First-principles data

Calculations on Co2PtNi3 (space group P3m1) with WC yield an atomic volume of 12 A^3/atom.

Calculations on NpCl3 (neptunium trichloride) (space group P63/m, no. 176) (+1% strain applied along the [0001] axis) with MACE-MPA-0 (machine-learned potential) yield an atomic volume of 26 A^3/atom. Measurements on unstrained NpCl3 (P63/m) find a volume of 25.36 Å³/atom (diffraction).

With r²SCAN+D3(BJ), we obtain for SnTiS2Se2 (space group P-1, no. 2) an atomic volume of 23 A^3/atom.

With rev-vdW-DF2, we obtain for HfSnS3Se (space group Cm, no. 8) an atomic volume of 24 A^3/atom.